DFT results

At the DFT-HSE06 level, trigonal O6 Pd1 Sr1 Te1 [P312] shows a calculated energy band gap of 3.45 eV.
According to r²SCAN+rVV10, tetragonal Al2 As1 P1 [P-4m2] has a calculated energy band gap of 1.52 eV.
According to DFT-HSE06, chalcopyrite silver gallium sulfide [I-42d] has a calculated energy band gap of 2.29 eV. Measurements on it find a band gap of 2.55 eV (chalcopyrite).
According to DFT-HSE06, monoclinic GaSbO4 (gallium antimonate) [P21/c] has a calculated energy band gap of 3.10 eV.
At the DFT-HSE06 level, DyWB4 [Pbam] (remark: 4f levels left out) shows a calculated energy band gap of 0.38 eV.
According to DFT-HSE06, orthorhombic Cd3 S2 Se1 [Fdd2] has a calculated energy band gap of 1.89 eV.
According to DFT-HSE06, Ba4ZrTi3O12 [I4mm] has a calculated energy band gap of 3.58 eV.
According to r²SCAN+rVV10, tetragonal Cs1 Hg1 Li1 Te2 [I-4m2] has a calculated energy band gap of 1.12 eV.
At the r²SCANh level, cubic nickel oxide shows a calculated energy band gap of 4.02 eV. Experimentally, NiO (Fm-3m) has a band gap of 4.3 eV (rocksalt (cubic)).
At the DFT-HSE06 level, AlGeTe3 [R-3] shows a calculated energy band gap of 1.70 eV.
According to r²SCAN+rVV10, monoclinic In3 P1 S3 [Cm] has a calculated energy band gap of 1.01 eV.
At the HSEsol level, SrAl2O4 [P21] shows a calculated energy band gap of 5.94 eV. In experiments on it, the band gap is 6.5 eV.
At the DFT-PBEsol level, monoclinic Bi1 Hg1 Sb1 [Cm] shows a calculated energy band gap of 0.00 eV.
At the DFT-HSE06 level, monoclinic In1 S3 Y1 [P21/m] shows a calculated energy band gap of 3.00 eV.
According to DFT-HSE06, tetragonal Cs1 Tb1 Te4 [P4/nbm] (remark: 4f levels left out) has a calculated energy band gap of 0.73 eV.
At the DFT-HSE06 level, trigonal B1 In4 N3 Ti8 [P-3m1] shows a calculated energy band gap of 0.00 eV.
According to DFT-HSE06, orthorhombic Ho3 O7 Os1 [C2221] (remark: 4f levels left out) has a calculated energy band gap of 2.28 eV.
At the GW (G0W0 from r²SCAN) level, tetragonal Ge1 P4 Si1 Zn2 [I-4] (start: r²SCAN) shows a calculated energy band gap of 2.06 eV.
At the r²SCAN+U level, orthorhombic O4 Ti1 V2 [Cmmm] shows a calculated energy band gap of 0.85 eV.
According to TASK, rhombohedral Cd1 O4 Ra3 [R-3c] has a calculated energy band gap of 2.28 eV.
At the DFT-r2SCAN level, La2Pd2In [P4/mbm] shows a calculated energy band gap of 0.00 eV.
According to DFT-HSE06, tetragonal Ag1 Cu1 Sn1 Te4 Zn1 [I-4] has a calculated energy band gap of 0.41 eV.
At the DFT-r2SCAN level, monoclinic Ca1 Hg1 Sr3 [Cm] shows a calculated energy band gap of 0.00 eV.
According to DFT-r2SCAN, tetragonal In3 Li1 P2 S2 [P-4m2] has a calculated energy band gap of 1.45 eV.